DFT results

According to LAK, α-quartz GeO2 (space group P3_221) (biaxially strained by +3% in the (0001) plane, cell otherwise fixed) has an E(ε) − E(0) of 4.715 meV per atom and an average in-plane normal stress (+ tensile, − compressive) of 2.380 GPa. According to PBE+D3(BJ), orthorhombic AuScH4 (space group Cmmm) has an E_f of -0.07 eV per atom. At the MACE-MPA-0 (machine-learned potential) level, Ti4Al2CO (space group P-3m1) shows a C44 of 108.2 GPa. In the lab, InAs (F-43m) shows a shear modulus of 29.5 GPa (isotropic average of measured elastic constants) and a Young's modulus of 74 GPa. At the PBEsol level, wurtzite InAs (space group P6_3mc) shows a G_H of 25.57 GPa, an E_VRH of 66.47 GPa, a C11 of 92.32 GPa, a C12 of 41.65 GPa, a C13 of 30.61 GPa and a C33 of 107.9 GPa. According to r2SCAN, rhombohedral ordered Hf0.2Zr0.8O2 (space group R-3m) (pressurized to 5 GPa) has an a-axis length of 3.572 Å, a c-axis length of 43.75 Å, a mass per unit volume of 7.247 g/cm3, an average nearest-neighbor distance of 2.184 Å, a shortest Zr nearest-neighbour distance of 2.188 Å and a maximum distance from Zr to its first-shell neighbors of 2.194 Å. Experimentally, BiFeO3 (R3c) has an ordered moment of 3.7 μB (perovskite, for Fe, neutron diffraction). According to revPBE, rhombohedral BiFeO3 (space group R3c) (remark: not the ground state) has an average DOS within approximately ±0.2 eV of the Fermi level of 0.577 states/eV per atom, a spin polarisation of the electronic states near the Fermi level of -48.60 % and a maximum local spin moment of 3.043 μB. At the PBEsol level, tetragonal RhNiAl2 (space group P4/mmm) ((001)-plane biaxial strain: -2.4%) shows an a-axis length of 2.860 Å, a c-axis length of 6.021 Å, a mass per unit volume of 7.267 g/cm3, an average nearest-neighbor distance of 2.503 Å, a shortest Al nearest-neighbour distance of 2.485 Å and a maximum distance from Al to its first-shell neighbors of 3.132 Å. At the PET-MAD-S 1.6 (machine-learned potential) level, monoclinic Hf3Si3N8 (space group Pm) shows an average volume per atom of 13.4 Å3/atom. At the PBE level, monoclinic W4Hf3Si5 (space group Cm) ((001)-plane biaxial strain: -0.75%) shows a maximum distance from Hf to its first-shell neighbors of 3.543 Å and a relative change in the (001) interplanar spacing of 0.587 %. At the PET-OMAD-S+D3(BJ) (machine-learned potential) level, rhombohedral BiSbSe3 (space group R3m) (remark: without LO-TO splitting) shows a highest phonon wavenumber at q = 0 (without LO–TO splitting) of 200 cm-1. At the PBE level, tetragonal Pb2SbF (space group P4/mmm) (using the Ba2SbF cell parameters) shows an average DOS within approximately ±0.2 eV of the Fermi level of 0.302 states/eV per atom and a ⟨v_F⟩ of 4.022 10⁵ m/s. According to mBJ, rhombohedral ordered Sc0.5Ga0.5N (space group R-3m) has a m_e* of 0.62 mₑ. At the PBEsol+D3(BJ) level, Al4PAs3 (space group Cm) shows a hole eff. mass (directional harmonic avg.) of 0.314 mₑ. According to PW91, trigonal ordered Cs0.5Li1.5S (space group P-3m1) has an average volume per atom of 33.9 Å3/atom. When unstrained RuAl (Pm-3m) is measured, the volume is 13.39 Å³/atom (diffraction). At the PBE level, B2 RuAl (space group Pm-3m) ((111)-plane biaxial strain: +1%) shows an average volume per atom of 13.7 Å3/atom. According to PBE, cubic Be15Cr6Cu8 (space group Fm-3m) has an a-axis length of 10.40 Å. According to PBEsol, orthorhombic In2AlP2Sb (space group Imm2) (-1% uniaxial deformation along [001]) has a hole eff. mass (directional harmonic avg.) of 0.108 mₑ, an E(ε) − E(0) of 0.457 meV per atom and a uniaxial tensile stress (negative in compression) of -0.535 GPa. At the SevenNet-0 (machine-learned potential) level, MoWO6 (space group P4mm) (-2.4% biaxial strain in the (001) plane) shows a lowest ω_opt(Γ) (< 0 if imaginary) of -131.3 cm-1. According to PBE+rVV10L, orthorhombic FePtNi (space group Imm2) (remark: doubtful: it includes the strain energy of another functional's geometry) has an E_f of -0.16 eV per atom. According to PBEsol, orthorhombic BaSrTiSnO6 (space group Pmmm) has an average volume per atom of 13.0 Å3/atom. According to PBE, orthorhombic CoAgSi2 (space group Pmn2_1) has an average volume per atom of 14.3 Å3/atom. At the PBE level, tetragonal LuSH (space group P4/nmm) (using the LaSH cell parameters) shows a m_e* of 0.44 mₑ. At the LDA level, Ca3P2 (space group P-3m1) shows a m_e* of 0.60 mₑ. According to PBE, orthorhombic CuGaAsCl (space group I2_12_12_1) (remark: doubtful: the gap is so narrow that the bands may be inverted) has a m_e* of 0.08 mₑ.